Computed values

| crystal | space group | method | remark | volume [Å³ per atom] | measured |
|---|---|---|---|---|---|
| scandium aluminum indium telluride (Sc2AlIn3Te8) | C2/m, No. 12 | PET-MAD-S 1.6 (machine-learned potential) | - | 32.7 | - |
| Sr4Ca2Pt3Li3 | P1 | PET-OMat-S (machine-learned potential) | - | 31.2 | - |
| intermetallic CaAg | Pm-3m, No. 221 | PET-OMat-S (machine-learned potential) | - | 25.8 | CaAg (Cmcm): volume 27.05 Å³/atom (diffraction) |
| Hg2CuBSe4 | C2, No. 5 | r²SCAN | - | 22.5 | - |
| intermetallic TaMnCo2 | Fm-3m, No. 225 | MACE-MPA-0 (machine-learned potential) | - | 13.2 | - |
| CrAs2 (chromium diarsenide) | Cmc2_1, No. 36 | GGA-PBEsol | - | 14.9 | - |
| intermetallic Ir5Co4 | I4/mmm, No. 139 | r²SCAN | not the ground state | 12.9 | - |
| Nb6AlGa | Pm-3 | r²SCAN | - | 17.3 | - |
| In2Ga4Te3SSe2 | Cm | r2SCAN+D3(BJ) | - | 29.1 | - |
| intermetallic Sr2Pd2Zn3 | C2/m, No. 12 | r2SCAN+D3(BJ)-ATM | - | 21.5 | - |
| calcium copper sulfide (CaCu2S2) | P-3m1, No. 164 | MACE-MPA-0 (machine-learned potential) | - | 17.6 | - |
| Pt2HfS3Se3 | Cm, No. 8 | r2SCAN+D3(BJ) | - | 21.5 | - |
| RbICl | P-1, No. 2 | SevenNet-0 (machine-learned potential) | - | 44.2 | - |
| zinc copper gallium sulfide (Zn2CuGaS4) | I-42m, No. 121 | PET-MAD-S 1.6+D3(BJ) (machine-learned potential) | - | 18.8 | volume 19.03 Å³/atom (299 K, diffraction) |
| palladium gold antimonide (PdAuSb4) | P4/mmm, No. 123 | GGA-PBEsol | - | 24.5 | - |
| intermetallic RhPd4Pt4 | Cm, No. 8 | GGA-PBEsol | - | 14.6 | - |